DFT results

## orthorhombic Li5MnO4 (Aea2)
r2SCAN results
V/N: 10 A^3/atom

## CaFe2O4-type BaGd2O4
r2SCAN results
V/N: 16 A^3/atom

## tetragonal ScMnGa5 (P4/mmm)
r2SCAN results
V/N: 17 A^3/atom

## V5P3N (P63/mcm), no spin
r2SCAN results
V/N: 11 A^3/atom

## KCuSe (P63/mmc)
HSEsol results
V/N: 24 A^3/atom
experiment: volume 24.06 Å³/atom (diffraction)

## CsBaZn2Sb4 (P4mm)
r2SCAN+rVV10 results
V/N: 32 A^3/atom

## tetragonal Ni9Bi (I4/mmm)
r2SCAN results
V/N: 13 A^3/atom

## rhombohedral Rb4Sn3Br12 (R-3)
r2SCAN+rVV10 results
V/N: 36 A^3/atom

## tetragonal UNi2P2 (I4/mmm)
PBE results
V/N: 14 A^3/atom

## Na3FeF5 (C2/c)
r2SCAN+U results
V/N: 12 A^3/atom

## orthorhombic MnPuF6 (Cmcm)
r2SCAN+U results
V/N: 21 A^3/atom

## monoclinic RbNa7Co2O6 (C2/m)
PBE results
V/N: 16 A^3/atom
experiment: volume 15.90 Å³/atom (diffraction)

## monoclinic U2Si (C2/m)
r2SCAN results
V/N: 20 A^3/atom

## cubic Fe4Co3As (Im-3m)
r2SCAN results
V/N: 12 A^3/atom

## tetragonal TaN (I41md), no spin
r2SCAN results
V/N: 11 A^3/atom
experiment: TaN (P6/mmm): volume 11.28 Å³/atom (diffraction)

## Ca3Ni5Si (P-3m1)
r2SCAN results
V/N: 15 A^3/atom